DFT results

Sn2WTa3Hf2 (Pm) | PBEsol | density 14.21 g/cm³ | mean distance to the nearest neighbour 2.807 Å | mean distance from W to its 8 nearest neighbours 2.787 Å | mean distance from Ta to its 8 nearest neighbours 2.879 Å
SnSiGe2Se8 (C2) | HSE06 | density 4.352 g/cm³ | mean distance to the nearest neighbour 2.342 Å | lattice constant a 8.566 Å | lattice constant b 9.572 Å | lattice constant c 8.597 Å | β of the conventional cell 90.05 °
Ni2InBi3 (P42/mcm) | r2SCAN | density 10.35 g/cm³ | mean distance to the nearest neighbour 2.811 Å | lattice constant a 6.495 Å | lattice constant c 6.539 Å | mean distance from Bi to its 4 nearest neighbours 2.827 Å
Ta3ZrBa4O12 (R-3m) | r2SCAN | density 7.717 g/cm³ | mean distance to the nearest neighbour 2.175 Å | lattice constant a 5.982 Å | lattice constant c 28.64 Å | mean distance from Ta to its 6 nearest neighbours 2.054 Å
PdNi2Ti (P4/mmm) | r2SCAN | density 8.954 g/cm³ | mean distance to the nearest neighbour 2.605 Å | mean distance from Pd to its 12 nearest neighbours 2.612 Å | mean distance from Ni to its 12 nearest neighbours 2.612 Å
Al6Co6Nb2WTa (I4mm) | PBEsol | density 8.188 g/cm³ | mean distance to the nearest neighbour 2.533 Å | lattice constant a 5.313 Å | lattice constant c 15.32 Å | mean distance from Ta to its 4 nearest neighbours 2.434 Å | mean distance from W to its 4 nearest neighbours 2.413 Å
Y4InGa3Al8 (I4/mmm) | r2SCAN | density 4.765 g/cm³ | mean distance to the nearest neighbour 2.954 Å | lattice constant a 8.537 Å | lattice constant c 8.565 Å | mean distance from Ga to its 12 nearest neighbours 3.007 Å | mean distance from In to its 12 nearest neighbours 3.067 Å
sodium yttrium chloride (R-3) | PBEsol | density 2.345 g/cm³ | mean distance to the nearest neighbour 2.663 Å | lattice constant a 7.013 Å | mean distance from Na to its 6 nearest neighbours 2.828 Å [lab value: a = 6.973, c = 18.684 Å (diffraction structure refinement)]